Calculated properties

| formula | space group | system | measured | theory | remark | result |
|---|---|---|---|---|---|---|
| TaWC | P3m1 | neutral Ta vacancy, 27-atom cell | - | r2SCAN+SOC | - | DOS near EF (about ±0.4 eV) 0.406 states/eV per atom |
| SnO2 | P3221 | (0001) surface, 12.5 Å film | SnO2 (P42/mnm): electron affinity = 4.8 eV | GGA-PBE | - | conduction band minimum below the vacuum level 5.50 eV |
| LiGaSe2 (lithium gallium diselenide) | - | (11-20)-oriented film, about 8 Å thick (on the ordered crystal's own axes), with S for the outermost Se | - | GGA-PBEsol | - | VBM depth below vacuum 5.78 eV |
| SiC (carborundum) | P63/mmc, hexagonal | - | SiC (phase not stated): density = 3.2 g/cm³ (fiber) | GGA-PBEsol | - | lattice parameter a 2.859 Å; lattice constant c 4.744 Å; ρ 3.965 g/cm³; average nearest-neighbor distance ⟨dNN⟩ 2.033 Å; shortest interatomic distance 2.033 Å |
| szomolnokite (H2FeSO5) | - | neutral Fe-on-S antisite defect (Fe_S), 36-atom cell | - | GGA-PBEsol | not the ground state | mean radial displacement of the defect's first coordination shell (positive outward) 0.364 Å; max. displacement of host atoms 0.457 Å |
| TaGe2 (tantalum digermanide) | - | (0001)-oriented film, about 9 Å thick | - | LDA | - | DOS near EF (about ±0.2 eV) 0.633 states/eV per atom |
| YInN2 | P4/mmm, tetragonal | neutral interstitial Y (Y_i), 32-atom cell | - | GGA-PBE | - | max. displacement of host atoms 2.822 Å |
| AgAl4 | C2/m | (100) surface, 8.2 Å film | - | LDA | doubtful: it includes the strain energy of another functional's geometry | specific surface energy 1.16 J/m^2 |
| Ti2VN3 | I4/mmm, tetragonal | - | - | r2SCAN+rVV10 | doubtful: it includes the strain energy of another functional's geometry | ΔHf -1.78 eV atom⁻¹ |
| LiAl (lithium aluminide) | R-3m, rhombohedral | Mg-for-Li substitution (Mg_Li), under +2% of biaxial strain in the (111) plane, 6.25% Mg | - | GGA-PBEsol | - | lattice parameter a 4.558 Å; lattice constant c 10.95 Å; avg. dopant–NN distance (8 neighbors) 2.824 Å; change in average atomic volume 0.494 % |
| InGaAlP3 | C2221, orthorhombic | (110)-oriented surface, 10.6 Å film | - | GGA-PBEsol | - | specific surface energy 1.32 J/m^2 |
| Ni3Fe | Pmmn, orthorhombic | - | Ni3Fe (Pm-3m): volume = 11.14 Å³/atom (diffraction) | SevenNet-l3i5 (machine-learned potential) | - | volume per atom 10.9 Å3/atom |
| In3GaAs2Sb2 | Cm, monoclinic | (010)-oriented surface, 8.8 Å film | - | HSE06 | - | VBM depth below vacuum 5.11 eV |
| MgCdSTe | P3m1 | (11-20) surface, 8.6 Å film | - | PBE+D3(BJ) | doubtful: it includes the strain energy of another functional's geometry | specific surface energy 0.40 J/m^2 |
| rutile germanium(IV) oxide | - | (100)-oriented surface, 6.6 Å film | - | PET-OMat-S (machine-learned potential) | - | specific surface energy 0.83 J/m^2 |
| Mo2ZrTi2N5 | C2/m | - | - | GGA-PBEsol | - | ΔHf -1.29 eV atom⁻¹ |